Crystal  Space group  Case  observed  Theory  Remark  Result
Rh₄Ge₅  P4̄c2  -  -  r2SCAN+rVV10  -  E_f -0.50 eV per atom
Fe7Co24Sb  Pm-3m  -  -  r2SCAN  -  E_f 0.03 eV per atom
wurtzite-derived Mg₂SbN₃  -  -  -  derived from a search for surface states (r2SCAN)  -  fraction of the bulk semilocal band gap retained at the surface 98 %
Sc₆SiSe₅  C2/m  -  -  r2SCAN  -  calculated band gap 0.00 eV
ordered GeTe₀.₈Se₀.₂  Imm2  -  -  r2SCAN+rVV10  -  net magnetic moment μ 0.00 μ_B/atom
La₃CuSn₂  Pnma  -  -  PBEsol  -  average volume per atom 28.5 Å^3/atom
ScNbP  Pnma  (101) surface  -  LDA  -  vacuum work function 3.78 eV
ordered Al₂CSe₀.₅S₀.₅  Pc  -  -  r2SCAN  -  bulk modulus 114 GPa
Ti₄SnSe₈  P3̄m1  -  -  r2SCAN+rVV10  -  bulk modulus 40 GPa
MgZnSeS  P3m1  -  -  HSE06  -  calculated band gap 3.09 eV
Ca₂BiCrO₆  P2₁/c  -  -  r2SCAN+U  -  net magnetic moment μ 0.00 μ_B/atom
BaZrTe₃  Pnma  (102) surface  -  r2SCAN+rVV10  -  surface energy 0.48 J/m^2
Pb₂₇Sn₈MoTe₃₆  Pmm2  -  -  r2SCAN+rVV10  -  E_f -0.40 eV per atom
scheelite gadolinium orthovanadate  -  -  -  r2SCAN  -  lowest zone-center optical phonon frequency 114 cm^-1
NaPt₄Ga₂  P4₂/mnm  (310) surface  -  r2SCAN  -  surface energy 1.38 J/m^2
Sc₂AgSe  P6₃/mmc  -  -  r2SCAN  -  shear modulus G 32 GPa; Young's modulus 84 GPa
spinel cadmium aluminum sulfide  -  -  CdAl2S4 (I-4): bulk modulus = 44.6 GPa (powder, high-pressure X-ray diffraction)  r2SCAN+rVV10  -  bulk modulus 91 GPa
rosiaite-type lead metaantimonate  -  (0001) surface  -  r2SCAN  -  ionisation energy 5.95 eV
UPt₈  I4/mmm  -  -  r2SCAN+rVV10  -  net magnetic moment μ 0.00 μ_B/atom
HfGe  Pnma  -  -  r2SCAN  -  minimum anti-site pair energy 4.57 eV
Ca₄N₂S  I4₁/amd  -  -  r2SCAN+rVV10  -  hole polaron level above the VBM 0.62 eV; energy gain upon hole self-trapping 0.16 eV
NaHo9Si6O26  P3  -  -  HSE06  4f levels left out  calculated band gap 6.21 eV
LaY₁₇Ir₆O₃₆  P1  (001) surface  -  r2SCAN  may be polar  surface energy 1.29 J/m^2
Ga₄GeSb₂Se  I4̄2m  neutral V(Se) center  -  r2SCAN+rVV10  -  vacancy-induced change in total magnetic moment 0.00 μ_B